Calculated properties

Task: estimate the revPBE result for ThRh3 (space group Pm-3m).
Answer: cell volume per atom 17.8 Å³/atom
Experimentally, it has a volume of 17.82 Å³/atom (diffraction).

Q: What does G0W0@PBE give for SnP2S6 (space group R3) (r2SCAN+rVV10 optimized structure)?
A: The calculated minimum direct band gap is 2.47 eV.

Task: estimate the optB86b-vdW result for olivine LiNiPO4.
Answer: spin moment of nickel 1.54 μ_B
When LiNiPO4 (Pnma) is measured, the ordered moment is 2.2 μB (for Ni, give or take 0.2, at 5 K, by neutron diffraction, on a single crystal).

Q: What does vdW-DF-cx give for SrCu2O2 (space group I41/amd)?
A: The a-axis length is 5.413 Å and the cell parameter along the c axis is 9.831 Å.
Experimentally, it has a = 5.48 Å (single crystal, X-ray diffraction).

Task: estimate the HSE06 with spin-orbit coupling result for gamma-Ag2WO4 (using the r²SCAN-relaxed structure).
Answer: calculated minimum direct band gap 3.22 eV
As measured, it has a band gap of 3.21 eV (powder, diffuse reflectance).

Task: estimate the r2SCAN+D3 result for alpha-Ag3VO4.
Answer: a-axis length 9.873 Å, b-axis length 4.972 Å, cell parameter along the c axis 10.179 Å and β 115.21 °
Experiment gives it a = 10.188, b = 4.975, c = 10.201 Å (single crystal, 153 K, single-crystal X-ray diffraction, on the paper's own axes).

Task: estimate the DFT-LDA result for NaCl-type YbP.
Answer: spin moment of ytterbium 0.00 μ_B
As measured, it has an ordered moment of 0.79 μB (for Yb).

Q: What does r²SCAN give for CrF2 (space group P21/c)?
A: The a-axis length is 3.578 Å, the b-axis length is 4.662 Å, the cell parameter along the c axis is 5.510 Å and the β is 121.78 °.
When it is measured, a = 3.505 Å (diffraction cell quoted from ICSD 31827, on the paper's own axes).

Q: What does r2SCAN+D4 give for Ir2S3 (space group Pbcn)?
A: The ΔEf is -0.53 eV per atom.
Measurements on Ir2S3 (Pbcn) find a formation enthalpy of -244.5 kJ/mol (298 K).

Task: estimate the HSE result for B2 YMg (space group Pm-3m).
Answer: ΔEf -0.12 eV per atom
Experiment gives it a formation enthalpy of -25.3 kJ/mol, or -0.131 eV per atom (by calorimetry).

Task: estimate the r²SCAN result for eulytine (Bi4Si3O12).
Answer: C33 145 GPa, C44 53.8 GPa and C66 53.8 GPa

Task: estimate the HSE result for Fe2P-type Pd2Si.
Answer: cell volume per atom 14.0 Å³/atom
Measurements on it find a volume of 13.94 Å³/atom (diffraction).

Task: estimate the AM05 result for zinc-blende BP.
Answer: B0 168 GPa
When it is measured, the bulk modulus is 173 GPa.

Q: What does HSE06+D3 give for half-Heusler HfNiSn?
A: The calculated minimum direct band gap is 1.49 eV.

Task: estimate the PBE0 result for 3C-SiC.
Answer: calculated energy band gap 2.94 eV
Experiment gives it a band gap of 2.36 eV (3C, 300 K).

Task: estimate the GGA-PBEsol result for B2 HfCo (space group Pm-3m).
Answer: spin moment of hafnium 0.03 μ_B and spin moment of cobalt 0.61 μ_B

Task: estimate the B3LYP result for DyNiSb (space group F-43m) (using the r²SCAN-relaxed structure) (remark: 4f levels left out).
Answer: calculated energy band gap 0.91 eV
Experimentally, it has a band gap of 0.13 eV (quoted experiment).

Q: What does AM05 give for PrLuSe3 (space group Cmcm)?
A: The cell volume per atom is 25.6 Å³/atom.
As measured, it has a volume of 25.67 Å³/atom (193 K, diffraction).

Task: estimate the B3LYP result for YbB6 (space group Pm-3m).
Answer: Debye temperature 630 K
Experiment gives it a Debye temperature of 265 K (298 K, from elastic constants, derived from measured elastic constants).

Q: What does r²SCAN give for spinel MnCr2S4 (space group Fd-3m)?
A: The spin moment of manganese is 4.14 μ_B and the spin moment of chromium is 2.79 μ_B.
Experimentally, it has an ordered moment of 4.7 μB (powder, for Mn, 4.2 K, neutron diffraction) and an ordered moment of 3 μB (powder, for Cr, 4.2 K, neutron diffraction).

Q: What does r2SCAN+rVV10 with independent particles and HSE06's gap, where absorption reaches 1 per μm give for Tl2TeI6 (space group P21/c) (r2SCAN+rVV10 optimized structure) (remark: by direct transitions alone, 0.14 eV above the indirect gap)?
A: The calculated optical band gap is 2.20 eV.
Experimentally, Tl2TeI6 (P21/c) has an optical gap of 1.47 eV (optical).

Q: What does LAK give for alpha-Na2B4O7?
A: The a-axis length is 6.498 Å, the b-axis length is 8.576 Å, the cell parameter along the c axis is 10.402 Å, the α is 93.28 °, the β is 94.82 ° and the angle between the a and b axes is 90.50 °.

Task: estimate the HSE06+D3 result for Nowotny–Juza LiZnN.
Answer: calculated energy band gap 2.15 eV
Experimentally, it has a band gap of 1.91 eV (at an unstated temperature).

Task: estimate the vdW-DF3-opt2 result for LiInS2 (space group Pna21).
Answer: calculated energy band gap 2.14 eV
As measured, it has a band gap of 3.56 eV (295 K, optical transmittance).

Q: What does r2SCANh give for BSb (space group F-43m)?
A: The cell volume per atom is 17.9 Å³/atom.

Task: estimate the r2SCAN+D4 result for BaZnF4 (space group Cmc21).
Answer: static relative permittivity 11.8

Q: What does GGA-PBEsol give for Ba4Ru3O10 (space group Cmce)?
A: The ΔEf is -2.02 eV per atom.

Task: estimate the PET-OMAD, harmonic, on a structure that the potential relaxed and DFT didn't result for InAs.
Answer: frequency of the q = 0 transverse optical mode 209 cm⁻¹
When it is measured, the zone-centre TO phonon is 6.57 THz (cubic).

Q: What does GGA-PBEsol give for Ti2CS (space group P63/mmc)?
A: The G (polycrystalline average) is 145 GPa, the isotropic Young's modulus is 350 GPa, the orientation-averaged Poisson's ratio is 0.203, the C11 is 358 GPa, the C12 is 106 GPa and the C13 is 116 GPa.
In experiments on it, the shear modulus is 125 GPa (211 MAX phase), the Young's modulus is 290 GPa (211 MAX phase) and the Poisson's ratio is 0.16 (211 MAX phase).

Q: What does vdW-DF2 give for K (space group Im-3m)?
A: The cell volume per atom is 69.2 Å³/atom.
As measured, it has a volume of 75.62 Å³/atom (diffraction).

Task: estimate the revPBE+D3 result for beryllonite (NaBePO4) (space group P21/c).
Answer: ΔEf -2.40 eV per atom

Task: estimate the RPBE, Reuss's bound, as under hydrostatic pressure result for mullite-type PbAlO(BO3).
Answer: B0 56 GPa